Computed values

| crystal | symmetry | case | theory | remark | result | observed |
|---|---|---|---|---|---|---|
| FeSb4 | C2 | Ru-on-Fe substitution, substitution level 1/6 | r²SCAN+rVV10 | - | computed maximum bandgap in the neighbourhood of the Fermi energy 0.465 eV; computed E_LUMO − E_HOMO 0.465 eV | - |
| ordered Ga0.5Al0.5P0.25As0.75 | Cm | B-on-Ga substitution (site 1 of 3), 25% B-doped | TASK | - | computed maximum bandgap in the neighbourhood of the Fermi energy 1.978 eV; computed E_LUMO − E_HOMO 1.978 eV | - |
| Sc2InAlN4 | Pmm2 | - | GGA-PBEsol | - | computed maximum bandgap in the neighbourhood of the Fermi energy 1.048 eV; computed E_LUMO − E_HOMO 1.048 eV | - |
| M-YTaO4 | C2/c | Cd substituting for Ta, 1 in 4 | HSE | - | computed maximum bandgap in the neighbourhood of the Fermi energy 3.379 eV; computed E_LUMO − E_HOMO 0.489 eV; net μ_spin per cell 3 μB; maximum local spin moment 0.795 μB | undoped YTaO4 (C2/c): band gap = 5.0 eV (transmittance) |
| BaZn2Si2O7 | Cmcm | Hg-on-Zn substitution, 25% Hg-doped | BLYP | - | computed maximum bandgap in the neighbourhood of the Fermi energy 2.719 eV; computed E_LUMO − E_HOMO 2.719 eV | - |
| YScInN3 | P2/m | neutral Y vacancy, 24-atom cell | r²SCAN+D3(BJ) | - | computed maximum bandgap in the neighbourhood of the Fermi energy 1.243 eV; computed E_LUMO − E_HOMO 0.000 eV | - |
| Mg3CdZn2Te6 | Cm | Li-on-Zn substitution (site 1 of 2), 16.7% Li-doped | PBEsol+D3 | - | computed maximum bandgap in the neighbourhood of the Fermi energy 1.545 eV; computed E_LUMO − E_HOMO 0.000 eV | - |
| stannite Cu2HgGeS4 | I-42m | V substituting for Ge, 1 in 4 | HSE | - | computed maximum bandgap in the neighbourhood of the Fermi energy 1.250 eV; computed E_LUMO − E_HOMO 1.250 eV; net μ_spin per cell 0.999 μB; maximum local spin moment 1.190 μB | undoped Cu2HgGeS4 (high-temperature orthorhombic, Pmn21): band gap = 1.6 eV |
| HfMoSb4 | Cm | neutral Mo on the Hf site, supercell of 48 atoms | r²SCAN0 | doubtful | computed maximum bandgap in the neighbourhood of the Fermi energy 0.666 eV; computed E_LUMO − E_HOMO 0.666 eV | - |
| ScAsO3 | R3m | - | DD-PBE0 | - | computed maximum bandgap in the neighbourhood of the Fermi energy 6.364 eV; computed E_LUMO − E_HOMO 6.364 eV | - |
| ordered Cd0.6Zn0.4Se0.8Te0.2 | Cm | - | B1WC | - | computed maximum bandgap in the neighbourhood of the Fermi energy 0.714 eV; computed E_LUMO − E_HOMO 0.714 eV | - |
| gallium(III) sulfide (Ga2S3) | I41md | Ge-on-Ga substitution, 6.25% Ge-doped | r²SCAN | - | computed maximum bandgap in the neighbourhood of the Fermi energy 1.388 eV; computed E_LUMO − E_HOMO 0.550 eV | undoped Ga2S3 (α): band gap = 3.42 eV (77 K, transmission and reflectivity) |